Calculated properties

At the vdW-DF3-opt1 level, SnBa$_{6}$GeO$_{2}$ in No. 225 shows a bulk modulus of 43 GPa. According to TASK, CoAuS$_{2}$ in No. 166 has a hole mass (harmonic mean over directions) of 0.855 m_e. At the PET-MAD-S 1.6+D3(BJ) (machine-learned potential) level, C$_{3}$BrN in No. 11 (at 3 GPa) shows a lowest optical phonon at the zone centre (negative if imaginary) of 46.88 cm⁻¹. According to r2SCAN, AlGa$_{2}$Ni$_{2}$ in No. 164 (+1% biaxial strain in the (0001) plane) (remark: doubtful) has an energy relative to the unstrained cell of 2.717 meV/atom. According to vdW-DF-cx, GaAl3N2As2 in P3m1 has a calculated band gap of 0.0 eV. According to HSE06, WCoP in P-62m (remark: doubtful: it includes the strain energy of another functional's geometry) has a formation energy of -0.3 eV per atom. According to TM, ScTlF$_{6}$ in No. 148 (+1.2% uniaxial strain along [0001]) has a volume of 14 Å³ per atom. At the MACE-MPA-0 (machine-learned potential) level, Nb$_{2}$Hf$_{2}$N$_{3}$ in No. 139 shows an elastic constant C44 of 86.31 GPa, a Poisson's ratio (Hill average) of 0.316, a longitudinal speed of sound in a polycrystal of 6.058 km/s, a transverse speed of sound in a polycrystal of 3.142 km/s and an elastic Debye temperature of 448.9 K. At the HSE06+D3(BJ) level, δ-GaSe in P63mc (-1% uniaxial strain along [1-100]) shows a calculated band gap of 1.9 eV. Experiment gives GaSe (P63mc) a band gap of 3.0 eV (film, 2 layers, 77 K, scanning tunnelling spectroscopy). At the LDA level, Hg$_{3}$SbI$_{3}$ in No. 6 shows a calculated smallest direct gap of 0.166 eV. At the r2SCAN level, PtSrGeSi$_{2}$ in No. 42 shows a density of states within about 0.4 eV of the Fermi level of 0.291 states/eV per atom and a highest zone-centre vibration of the computed cell of 403.2 cm⁻¹. At the MACE-MPA-0 (machine-learned potential) level, Cu$_{2}$AuMg in No. 139 shows a volume of 15 Å³ per atom. At the r2SCAN level, BeSnP2 in I-42d shows a density of 3.962 g/cm³, a mean distance to the nearest neighbour of 2.277 Å, a lattice constant a of 5.408 Å, a lattice constant c of 10.87 Å and a mean distance from the Be site to its 4 nearest neighbours of 2.198 Å. At the MACE-MPA-0 (machine-learned potential) level, PtCaAs in No. 187 shows a formation energy of -1.0 eV per atom. At the r2SCAN level, ZnCdS$_{2}$ in No. 115 (at 1 GPa) shows a change in volume of -1.413 %. According to PBEsol, CuAg7Ge in Imm2 has a longitudinal speed of sound in a polycrystal of 3.912 km/s, a transverse speed of sound in a polycrystal of 1.676 km/s and an elastic Debye temperature of 223.2 K. At the HSE06+D3(BJ) level, berndtite (SnS$_{2}$) in No. 164 (-3% uniaxial strain along [1-100], other dimensions held) shows a calculated smallest direct gap of 2.787 eV. In experiments on unstrained SnS2 (CdI2 type, P-3m1), the smallest direct gap is 2.88 eV (single crystal, forbidden direct transitions, optical absorption). According to WC, Ga$_{2}$Pd$_{2}$MgCa in No. 164 has a density of states within about 0.2 eV of the Fermi level of 0.408 states/eV per atom. According to r²SCAN-L, B2 FeCo (-1.2% biaxial strain in the (110) plane) has a density of states within about 0.2 eV of the Fermi level of 0.685 states/eV per atom, a mean Fermi velocity of 4.130 10⁵ m/s, a spin polarisation near the Fermi level of -57.65 %, a largest spin moment on one atom of 2.831 μB, an energy relative to the unstrained cell of 5.367 meV/atom and a mean in-plane stress, positive in tension of -5.226 GPa. When unstrained FeCo (Pm-3m) is measured, the ordered moment is 2.9 μB (for Fe). At the optPBE-vdW level, Hg$_{3}$CdTe$_{4}$ in No. 121 shows a calculated band gap of 0.0 eV. At the r2SCAN level, CaBa$_{2}$B$_{2}$Se$_{4}$O$_{2}$ in No. 2 shows a formation energy of -2.0 eV per atom. At the optB88-vdW level, CoIrRuNb in No. 47 (at 1.5 GPa) shows a volume of 14 Å³ per atom. According to LDA, Mo$_{4}$HfSc in No. 216 has a formation energy of -0.1 eV per atom. At the PBEsol level, FeSc$_{3}$O in No. 221 (-1% biaxial strain in the (111) plane) shows a volume of 15 Å³ per atom.